Be2Na2SbAs [P-3m1, no. 164], superlattice with 2/2 periodicity; GGA-PBEsol; θ_D from elastic constants: 346.3 K
YRu2P2 [I4/mmm]; AM05; DOS near E_F (about ±0.2 eV): 0.380 states/eV per atom
VAl3Fe6Si2 [Cmmm, no. 65], uniaxial [001] strain of +0.8%; HISS; calculated bandgap energy: 0.00 eV
PtMgAs [F-43m, no. 216]; HSE; calculated bandgap energy: 0.00 eV
TaTi5N6 [P-3m1, no. 164]; AM05 (remark: doubtful: it includes the strain energy of another functional's geometry); formation energy from the elements: -1.93 eV/atom
In3AgSb2Te2 [P-4m2, no. 115], +1% (001) biaxial strain; GGA-PBEsol; lowest optical-branch frequency at the BZ center (negative for an imaginary mode): 28.89 cm-1
PtIr [R-3m, no. 166]; PET-OMAD-S (machine-learned potential); elastic tensor component C44: 137.0 GPa; Poisson's ratio from the Hill-averaged bulk and shear moduli: 0.284; longitudinal sound speed in the polycrystalline material: 4.707 km/s; polycrystalline shear wave velocity: 2.583 km/s; θ_D from elastic constants: 351.4 K
nickel monosilicide [Pmmn, no. 59], [010]–[100] shear strain: +3%; GGA-PBEsol; DOS near E_F (about ±0.2 eV): 0.281 states/eV per atom; mean carrier speed at the Fermi energy: 5.716 10⁵ m/s; E_strained − E_unstrained: 4.069 meV/atom; shear stress: 3.861 GPa
SrLa2O4 [Fd-3m]; HSE (remark: doubtful: it includes the strain energy of another functional's geometry); formation energy from the elements: -3.25 eV/atom
Al5NbTi2 [Pmmm, no. 47]; LDA; DOS near E_F (about ±0.2 eV): 0.424 states/eV per atom
In2Ti6N [P4/mmm, no. 123]; GGA-PBEsol; lattice parameter a: 4.138 angstrom; cell parameter along the c axis: 8.232 angstrom; calculated density: 6.253 g/cm³; mean nearest-neighbor separation: 2.447 angstrom
Sr3BaSb2O [I4mm, no. 107]; HSE; formation energy from the elements: -1.72 eV/atom
Zn2Cd2STe3 [Pmm2, no. 25]; GGA-PBEsol; formation energy from the elements: -0.43 eV/atom
ordered Mg0.75Hg0.25O [P4/mmm, no. 123]; rMS-RPBEl; formation energy from the elements: -1.79 eV/atom
1T-platinum ditelluride, -2.4% (0001) biaxial strain; r²SCAN (remark: doubtful); volume: 26.9 Å3/atom; vs observed: unstrained PtTe2 (P-3m1): volume = 24.43 Å³/atom (diffraction)
V3Ti2S4Se6 [P3m1, no. 156]; rVV10; DOS near E_F (about ±0.4 eV): 0.594 states/eV per atom; spin polarization ratio near the Fermi energy: 37.65 %; polycrystalline shear modulus in the Voigt-Reuss-Hill approximation: 24.13 GPa; E_VRH: 59.91 GPa; elastic tensor component C11: 108.6 GPa; elastic tensor component C12: 22.75 GPa
ordered Mg0.5Zn0.5Se [R-3m, no. 166]; GGA-PBEsol (remark: doubtful); hole conductivity effective mass (directional harmonic mean): 0.533 mₑ
Na4Au2PSb [Amm2]; LDA; volume: 22.0 Å3/atom
hafnon (hafnium silicate); HSE06+BSE; binding energy of the lowest Q = 0 exciton: 0.999 eV; photon energy of the first optically allowed exciton resonance: 6.639 eV; BSE refractive index at 589 nm: 1.987
PbCs2BrI3 [Immm, no. 71]; SevenNet-l3i5+D3(BJ) (machine-learned potential); lowest optical-branch frequency at the BZ center (negative for an imaginary mode): 10.71 cm-1
LuCu2GaS4 [I-4]; GGA-PBEsol; conduction-band effective mass: 0.25 mₑ
Zr2Lu2Se7 [Fd-3m, no. 227]; SCAN (remark: doubtful: it includes the strain energy of another functional's geometry); formation energy from the elements: -1.44 eV/atom
Mg4BeSe3Te2 [Imm2, no. 44]; r²SCAN; static dielectric constant κ: 8.0
Ag3RuY4 [P4/mmm, no. 123]; r²SCAN; phonon-limited basal-plane resistivity at room temperature: 22.61 μΩ·cm; phonon-limited resistivity along the c axis at room temperature: 17.29 μΩ·cm; electron-phonon interaction constant lambda: 0.349; conduction-electron mean free path at room temperature: 6.670 nm